{"formula": "monoclinic CsBiO2", "sg": "C2/c", "xc": "HSE", "calculated largest energy gap near the Fermi level [eV]": 3.429, "calculated ε(lowest unoccupied) − ε(highest occupied) [eV]": 3.429}
{"formula": "mcbirneyite (Cu3V2O8)", "xc": "HSE", "calculated largest energy gap near the Fermi level [eV]": 2.914, "calculated ε(lowest unoccupied) − ε(highest occupied) [eV]": 2.914, "max. atomic spin moment m_s [μ_B]": 0.761, "measured": "band gap 2.18 eV (powder, diffuse reflectance)"}
{"formula": "monoclinic TiPtS2Se2", "sg": "Pm", "case": "neutral Se-on-Pt antisite (Se_Pt), periodic cell with 24 atoms", "xc": "rev-vdW-DF2", "calculated largest energy gap near the Fermi level [eV]": 0.566, "calculated ε(lowest unoccupied) − ε(highest occupied) [eV]": 0.566}
{"formula": "triclinic Ga6AlAs4Sb3", "sg": "P1", "xc": "HSE", "calculated largest energy gap near the Fermi level [eV]": 1.040, "calculated ε(lowest unoccupied) − ε(highest occupied) [eV]": 1.040}